Calculated properties

## tetragonal O3SnTi, Al_Sn, x_Al = 10%
rVV10 results
computed widest band gap in the vicinity of the Fermi level: 1.535 eV
computed energy of the lowest unoccupied state relative to the highest occupied state: 0.000 eV
experiment: undoped O3SnTi (R-3): band gap = 1.82 eV (powder, diffuse reflectance)

## AcKSeTe (R3m)
SCAN results
computed widest band gap in the vicinity of the Fermi level: 2.359 eV
computed energy of the lowest unoccupied state relative to the highest occupied state: 2.359 eV

## KGaPH (P3m1), As substituting for P, 16.7% As
HISS results
remark: doubtful: differences from other cells or methods may come from unequal k-meshes, smearings or other settings
computed widest band gap in the vicinity of the Fermi level: 2.993 eV
computed energy of the lowest unoccupied state relative to the highest occupied state: 2.993 eV

## Mo3S2Se4, v_Se⁰ (site 1 of 4) in a sheet, calculated in a cell of 27 atoms
HISS results
computed widest band gap in the vicinity of the Fermi level: 1.708 eV
computed energy of the lowest unoccupied state relative to the highest occupied state: 1.708 eV

## Pb7S3Se4 (C2/m), v_Pb⁰ (next to 2 S and 4 Se), calculated in a cell of 28 atoms
DFT (LDA) results
computed widest band gap in the vicinity of the Fermi level: 0.230 eV
computed energy of the lowest unoccupied state relative to the highest occupied state: 0.000 eV

## MgSe2 (R-3m)
DFT-HSE06 results
computed widest band gap in the vicinity of the Fermi level: 0.739 eV
computed energy of the lowest unoccupied state relative to the highest occupied state: 0.739 eV

## Mo3S5Te, v_Mo⁰ (next to 5 S and 1 Te) in a sheet, calculated in a cell of 27 atoms
DFT (LDA) results
computed widest band gap in the vicinity of the Fermi level: 0.561 eV
computed energy of the lowest unoccupied state relative to the highest occupied state: 0.000 eV

## Al5As4InP2 (P1)
DFT-HSE06 results
computed widest band gap in the vicinity of the Fermi level: 2.326 eV
computed energy of the lowest unoccupied state relative to the highest occupied state: 2.326 eV

## wurtzite AsIn (P63mc), Ta_In, x_Ta = 12.5%
HISS results
remark: doubtful
computed widest band gap in the vicinity of the Fermi level: 0.402 eV
experiment: AsIn (wurtzite, P63mc): band gap = 0.44 eV (nanostructure, 300 K, polarized photocurrent spectroscopy)

## InSe2, freestanding sheet
DFT-HSE06 results
computed widest band gap in the vicinity of the Fermi level: 1.363 eV
computed energy of the lowest unoccupied state relative to the highest occupied state: 1.363 eV

## MoO3 (Pnna), neutral Li interstitial, 32-atom cell
DFT-HSE06 results
computed widest band gap in the vicinity of the Fermi level: 2.983 eV
computed energy of the lowest unoccupied state relative to the highest occupied state: 0.000 eV
experiment: undoped MoO3 (Pnma): band gap = 2.9 eV (crystalline)

## InO6Sc3 (Cm), Zn_Sc (site 1 of 3), x_Zn = 11.1%
DFT (LDA) results
computed widest band gap in the vicinity of the Fermi level: 3.255 eV
computed energy of the lowest unoccupied state relative to the highest occupied state: 0.000 eV

## Zn2TiO4 (Fd-3m), Al substituting for Zn, 1 in 8
WC results
computed widest band gap in the vicinity of the Fermi level: 3.243 eV
computed energy of the lowest unoccupied state relative to the highest occupied state: 0.000 eV
experiment: undoped Zn2TiO4 (cubic inverse spinel, Fd-3m): optical gap = 3.56 eV (direct Tauc plot, phase assigned within multiphase powder, diffuse reflectance Tauc plot)

## Cd2STe3Zn2 (Pm), In_Zn (next to 4 Te), 1 out of 8
DFT-HSE06 results
computed widest band gap in the vicinity of the Fermi level: 1.439 eV
computed energy of the lowest unoccupied state relative to the highest occupied state: 0.000 eV

## CuGaO4Si (I212121), Ge_Si, 1 out of 4
DFT-HSE06 results
computed widest band gap in the vicinity of the Fermi level: 1.886 eV
computed energy of the lowest unoccupied state relative to the highest occupied state: 1.886 eV

## tetragonal rutile O2Sn, Pd_Sn, 1 out of 8
DFT-r2SCAN results
computed widest band gap in the vicinity of the Fermi level: 1.415 eV
computed energy of the lowest unoccupied state relative to the highest occupied state: 1.415 eV
experiment: undoped O2Sn (P42/mnm): band gap = 3.5 eV (approximate)

## ClI2Rh, Se_I in a sheet, 1 out of 16
HSE12s results
computed widest band gap in the vicinity of the Fermi level: 1.692 eV
computed energy of the lowest unoccupied state relative to the highest occupied state: 1.692 eV
total magnetic moment per cell: 1 μB
largest single-site spin moment (m_max): 0.533 μB

## hexagonal perovskite BaNiO3, Hf_Ni, 1 out of 6
DD-r2SCANH results
computed widest band gap in the vicinity of the Fermi level: 3.590 eV
computed energy of the lowest unoccupied state relative to the highest occupied state: 3.590 eV

## PdSe2 (P21/c)
DFT-HSE06 results
computed widest band gap in the vicinity of the Fermi level: 0.584 eV
computed energy of the lowest unoccupied state relative to the highest occupied state: 0.584 eV
experiment: PdSe2 (layered pentagonal, Pbca): band gap = 0.5 eV (optical transmission and reflection)

## monoclinic As2Se3 (P21/c), Sb_Se (site 2 of 3), 1 out of 24
HSE06+D3(BJ) results
computed widest band gap in the vicinity of the Fermi level: 1.088 eV
computed energy of the lowest unoccupied state relative to the highest occupied state: 1.088 eV
total magnetic moment per cell: 1 μB
largest single-site spin moment (m_max): 0.349 μB
experiment: undoped As2Se3 (P21/c): band gap = 1.85 eV

## CuCoNiO4 (Imma)
DFT-HSE06 results
remark: doubtful: a missing or small moment may come from starting with too little spin, or none
computed widest band gap in the vicinity of the Fermi level: 0.707 eV
computed energy of the lowest unoccupied state relative to the highest occupied state: 0.707 eV

## AuHgKS2 (P-1), Cd_Au, 1 out of 6
TASK results
computed widest band gap in the vicinity of the Fermi level: 1.273 eV
computed energy of the lowest unoccupied state relative to the highest occupied state: 0.000 eV

## Cs2F4OTe (Cmcm)
DFT-HSE06 results
computed widest band gap in the vicinity of the Fermi level: 6.654 eV
computed energy of the lowest unoccupied state relative to the highest occupied state: 6.654 eV

## LiZn2GaS4 (I-42m), Cd substituting for Zn, 1 in 8
DD-r2SCANH results
computed widest band gap in the vicinity of the Fermi level: 4.306 eV
computed energy of the lowest unoccupied state relative to the highest occupied state: 4.306 eV